| Crystal | Symmetry | System | Functional | Remark | V/N [A^3/atom] | expt. |
|---|---|---|---|---|---|---|
| Co₂PdAl₃ | P-3m1 | - | r²SCAN | - | 12 | - |
| Ca₃SeSiC₂ | Cmmm | - | r²SCAN | - | 25 | - |
| rutile-type RuO₂ | - | (001)-plane biaxial strain: -1.5% | PET-OMat-S (machine-learned potential) | - | 10 | unstrained RuO2 (P42/mnm): volume 10.45 Å³/atom (diffraction) |
| Cd₂Zn₅Se₇ | R3m | - | PET-MAD-S 1.6 (machine-learned potential) | - | 24 | - |
| BaLiMg2 | P4/mmm | - | HSE | - | 34 | - |
| InGa2N3 | Imm2 | at 5 GPa | PET-OMAD-S (machine-learned potential) | - | 12 | - |
| MgZn₄SeTe₄ | Imm2 | - | PET-MAD-S 1.6+D3(BJ) (machine-learned potential) | - | 28 | - |
| MgB₂SeS₃ | Cm | - | PET-OMat-S+D3(BJ) (machine-learned potential) | - | 17 | - |
| stibnite Sb2S3 | Pnma | -1% uniaxial strain along [001] | r²SCAN+D3(BJ) | - | 24 | unstrained Sb2S3 (Pnma): volume 24.37 Å³/atom (diffraction) |
| CdZn₂OTe₂ | Imm2 | - | r²SCAN | - | 23 | - |
| CaScNi₂Ga₂ | P-3m1 | - | DFT-LDA | - | 17 | - |
| PdAuIn₂ | P-3m1 | (0001)-plane biaxial strain: +1.5% | HSE | - | 22 | - |
| Mg2SnGeAs4 | I-4 | - | GGA-PBEsol | - | 26 | - |
| ZnCdSe₂ | Cmmm | - | Stillinger-Weber (force field) | - | 28 | - |
| GaAlP₂ | P-4m2 | - | PET-MAD-S 1.6 (machine-learned potential) | - | 20 | - |
| RbAu3Te2 | P-3m1 | - | PET-MAD-S 1.6+D3(BJ) (machine-learned potential) | - | 32 | - |
| Si5GeSn4 | R3m | - | HSE | - | 26 | - |
| ScAgCr2O8 | I-4m2 | - | r²SCAN | - | 12 | - |
| MgZn3Si4As8 | P1 | - | PET-MAD-S 1.6 (machine-learned potential) | - | 22 | - |
| Sc3CoNiZn | I4/mmm | - | HSE | doubtful: the cells may be in different spin or electronic states, so their differences needn't come from the stated change | 16 | - |
| CoPd₃ | P4/mmm | (001)-plane biaxial strain: +1% | GGA-PBEsol | - | 14 | - |
| CoNi₇ | Fm-3m | - | EAM (force field) | - | 11 | - |
| Cd₃HgS₃Se | Pm | - | Stillinger-Weber (force field) | - | 26 | - |
| Ti₂W | I4/mmm | (001)-plane biaxial strain: +3% | SevenNet-0 (machine-learned potential) | - | 16 | - |